protactinium uranium oxide PaUO<sub>5</sub> (space group Pmma) | DFT-r2SCAN | crystallographic density D<sub>x</sub> 8.09 g/cm3 | atomization energy per atom 7.39 eV/atom
Lu-Ga compound LuGa<sub>2</sub> (space group Imma) | DFT-r2SCAN | formation energy from the elements -0.6 eV/atom
BiSb3O8 (space group C2) | an optimally tuned hybrid with spin-orbit coupling | calculated bandgap 4.1 eV
cadmium vanadium oxide CdVO<sub>3</sub> (space group Pnma) | DFT-r2SCAN | largest atomic magnetic moment 0.71 Bohr magnetons | saturation magnetization 0.17 T | energetic preference for ferromagnetism over the lowest-lying alternative ordering 1 meV per magnetic atom [experiment: net moment = 0.2 μB/atom (roughly, at 2 K, by SQUID magnetometry, on a polycrystal)]
titanium zinc antimonide TiZnSb (space group P4/nmm) | DFT-PBE | crystallographic density D<sub>x</sub> 6.63 g/cm3 | energy relative to competing phases 178 meV/atom | atomization energy per atom 3.19 eV/atom | electronic density of states at the Fermi level N(E<sub>F</sub>) 1.03 per eV per atom
NaMn<sub>2</sub>SbTe (space group P3m1) | r²SCAN+rVV10 | largest atomic magnetic moment 4.26 Bohr magnetons | saturation magnetization 0.00 T | energetic preference for ferromagnetism over the lowest-lying alternative ordering -244 meV per magnetic atom
Ti-Fe-Co compound TiFeCo<sub>2</sub> (space group Fm-3m) | DFT-PBE | largest atomic magnetic moment 2.85 Bohr magnetons | saturation magnetization 1.27 T | magnitude of the spin polarization at the Fermi level 10 % | energetic preference for ferromagnetism over the lowest-lying alternative ordering 92 meV per magnetic atom
Na-In-Sn compound NaInSn<sub>2</sub> (space group P2<sub>1</sub>2<sub>1</sub>2<sub>1</sub>) | DFT-HSE06 | calculated minimum direct energy gap 0.75 eV
chromic fluoride (space group P6/mmm) | r²SCAN+U | crystallographic density D<sub>x</sub> 3.05 g/cm3 | energy relative to competing phases 24 meV/atom [experiment: CrF3 (R-3c): density = 3.8 g/cm³ (288 to 298 K)]
Ca-Bi compound CaBi<sub>3</sub> (space group I4/mmm) | DFT-r2SCAN | crystallographic density D<sub>x</sub> 8.96 g/cm3 | energy relative to competing phases 124 meV/atom | atomization energy per atom 2.58 eV/atom | electronic density of states at the Fermi level N(E<sub>F</sub>) 0.63 per eV per atom
Li5Lu5Mg2O12 (space group Pmma) | r²SCANh | magnetic moment per atom 0.0 μB/atom
cesium copper chromium fluoride CsCuCrF<sub>6</sub> (space group Imma) | a test of r²SCAN+rVV10's magnetic order (no splitting calculated) | HSE06 mean altermagnetic band splitting 0.000 eV
iridium(VII) fluoride (space group Aea2) | DFT-r2SCAN | mean atomic volume 15 Å³/atom
uranium plutonium selenide UPuSe<sub>5</sub> (space group P4<sub>2</sub>mc) | DFT-r2SCAN | crystallographic density D<sub>x</sub> 8.95 g/cm3 | atomization energy per atom 4.45 eV/atom
rubidium vanadium chloride RbVCl<sub>3</sub> (space group P6<sub>3</sub>/mmc) | r²SCAN+rVV10 | calculated bandgap 2.6 eV
antimony(III) oxide fluoride (space group Aem2) | DFT-r2SCAN | magnetic moment per atom 0.0 μB/atom